{"formula": "MgCdS2", "sg": "R3m", "case": "+0.75% biaxial strain in the (0001) plane", "xc": "DFT-PBEsol", "cell volume per atom [Å³ per atom]": 24}
{"formula": "AlB2-type hafnium diboride", "sg": "P6/mmm", "case": "biaxially strained by +2.25% in the (101̄0) plane, cell otherwise fixed", "xc": "DFT-HSE06", "theoretical bandgap [eV]": 0.0, "experimental value": "unstrained HfB2 (P6/mmm): band gap = 0 eV (a metal, no gap)"}
{"formula": "Zn4SSe3", "sg": "Cm", "case": "-1% biaxial strain in the (001) plane", "xc": "DFT-HSE06", "theoretical bandgap [eV]": 2.6}
{"formula": "Al₄N₂PSb", "sg": "Pm", "case": "[001] axis strained uniaxially by +1.5%", "xc": "DFT-PBEsol", "cell volume per atom [Å³ per atom]": 16}
{"formula": "LiNaAlGaS4", "sg": "I-4", "xc": "WC", "theoretical bandgap [eV]": 3.1}
{"formula": "TaTi3C2", "sg": "Pm", "xc": "DFT-PBEsol", "DOS within ~0.2 eV of E_F [states/eV per atom]": 0.685, "G_Hill [GPa]": 55.74, "polycrystalline Young's modulus (Hill) [GPa]": 151.0, "unscreened plasma energy averaged over polarisation directions [eV]": 4.059, "product of resistivity and electron mean free path, averaged over directions [10⁻¹⁶ Ω m²]": 11.02, "isotropic Poisson ratio (VRH)": 0.354}
{"formula": "Mg2Y3Sc", "sg": "P4/mmm", "case": "+3% uniaxial strain along [100], other dimensions held", "xc": "DFT-HSE06", "DOS within ~0.2 eV of E_F [states/eV per atom]": 0.997}
{"formula": "MoNi", "sg": "P4/mmm", "case": "cell parameters taken from MoIr", "xc": "DFT-HSE06", "remark": "doubtful: the cells may be in different spin or electronic states, so their differences needn't come from the stated change; without LO-TO splitting", "maximum zone-center phonon frequency (no LO-TO splitting) [cm-1]": 214}
{"formula": "CuCd₂InSe₄", "sg": "Cm", "case": "biaxially strained by +2% in the (010) plane", "xc": "DFT-HSE06", "theoretical smallest direct gap [eV]": 0.562, "experimental value": "unstrained CuCd2InSe4 (alloy, F-43m): band gap = 1.05 eV"}
{"formula": "SrAg₂S₂", "sg": "P3̄m1", "xc": "WC", "electron effective mass m* [m₀]": 0.14}
{"formula": "Ba₂Ag₂SeTeH₂", "sg": "P4mm", "xc": "HISS+SOC", "theoretical smallest direct gap [eV]": 2.503, "hole effective mass m_h* harmonically averaged over directions [m₀]": 0.611, "G_Hill [GPa]": 21.37, "polycrystalline Young's modulus (Hill) [GPa]": 54.19, "elastic constant C11 [GPa]": 85.36, "elastic constant C12 [GPa]": 19.38}
{"formula": "Zn₂ScGa₃O₈", "sg": "R3̄m", "xc": "r²SCAN+D3(BJ)-ATM", "cell volume per atom [Å³ per atom]": 11}
{"formula": "MgZn3S2Te2", "sg": "C2", "case": "-0.8% uniaxial strain along [100]", "xc": "DFT-PBEsol", "theoretical smallest direct gap [eV]": 1.616}
{"formula": "In₂PbI₆", "sg": "R3", "xc": "vdW-DF3-opt2", "theoretical smallest direct gap [eV]": 1.101}
{"formula": "Mg₃Au₂Ag", "sg": "P4/mmm", "xc": "DFT-r2SCAN", "DOS within ~0.2 eV of E_F [states/eV per atom]": 0.274, "unscreened plasma energy averaged over polarisation directions [eV]": 8.107, "ħω_p,ab [eV]": 8.241, "ħω_p,c [eV]": 7.831, "product of resistivity and electron mean free path, averaged over directions [10⁻¹⁶ Ω m²]": 9.906, "basal-plane ρλ [10⁻¹⁶ Ω m²]": 9.588}
{"formula": "Y2AlSi2", "sg": "Immm", "case": "-1% biaxial strain in the (001) plane", "xc": "HISS", "DOS within ~0.2 eV of E_F [states/eV per atom]": 0.321, "ΔE vs. the undeformed cell [meV per atom]": 2.483, "mean in-plane stress σ_∥ (positive = tensile) [GPa]": -2.038}
{"formula": "Al₄CN₂O", "sg": "I4̄2m", "xc": "PBEsol+D3(BJ)", "theoretical smallest direct gap [eV]": 2.419}
{"formula": "LiInRuH₆", "sg": "P312", "xc": "SevenNet-0+D3(BJ) (machine-learned potential)", "remark": "without LO-TO splitting", "maximum zone-center phonon frequency (no LO-TO splitting) [cm-1]": 1771}
{"formula": "Sr₂CaO₃", "sg": "P3̄m1", "case": "biaxially strained by -1% in the (0001) plane", "xc": "DFT-r2SCAN", "cell volume per atom [Å³ per atom]": 16}
{"formula": "Hf₃MoCN₃", "sg": "Pm3̄m", "xc": "PBEsol+SOC", "magnetic moment [μ_B/atom]": 0.1}
{"formula": "K₄IBrCl₂F₄", "sg": "Amm2", "xc": "DFT (LDA)", "cell volume per atom [Å³ per atom]": 21}
{"formula": "ordered Sc₀.₃₇₅In₀.₃₇₅Ga₀.₂₅N", "sg": "P2/m", "xc": "DD-r²SCANH", "theoretical bandgap [eV]": 2.5}
{"formula": "ordered InP₀.₄As₀.₆", "sg": "I4̄m2", "xc": "r²SCAN+D4", "hole effective mass m_h* harmonically averaged over directions [m₀]": 0.092}
{"formula": "FeCo₂In₂Ga₂", "sg": "Fmmm", "xc": "DFT-PBEsol", "remark": "doubtful", "cell volume per atom [Å³ per atom]": 15}
{"formula": "HgCN2", "sg": "R-3m", "xc": "PET-OMAD-S (machine-learned potential)", "ΔE_f [eV/atom]": 0.4, "experimental value": "HgCN2 (phase not stated): formation enthalpy = 276 kJ/mol (298 K)"}
{"formula": "Ga₃AlAsBi₃", "sg": "Pmm2", "xc": "DFT-r2SCAN", "cell volume per atom [Å³ per atom]": 29}
{"formula": "ZnCuP₂O₇", "sg": "P1", "xc": "DFT-r2SCAN", "electron effective mass m* [m₀]": 2.01}
{"formula": "MgCuAgSiSe₄", "sg": "I4̄", "xc": "DFT-r2SCAN", "hole effective mass m_h* harmonically averaged over directions [m₀]": 0.429, "highest Gamma-point phonon wavenumber of the calculated cell [cm-1]": 403.2, "energy relative to the composition-weighted average of MgCu₂SiSe₄ and MgAg₂SiSe₄ in their I4̄2m forms [meV per atom]": 4.053}
{"formula": "ordered MgPb₂Se₂.₅Te₀.₅", "sg": "P3m1", "xc": "MGGAC", "hole effective mass m_h* harmonically averaged over directions [m₀]": 0.920}
{"formula": "ordered Ba₀.₅Ca₀.₅CuSi", "sg": "P3̄m1", "xc": "DFT-HSE06", "theoretical bandgap [eV]": 0.0}
{"formula": "K₂ScF₅", "sg": "P4/mmm", "xc": "DFT-PBEsol", "electron effective mass m* [m₀]": 0.61}
{"formula": "SrHfV₂O₈", "sg": "C2/m", "case": "[001] axis strained uniaxially by +0.75%", "xc": "HSE06+BSE", "lowest direct exciton binding energy [eV]": 1.364, "lowest bright exciton energy [eV]": 3.446, "refractive index at 589 nm including excitonic effects": 2.032}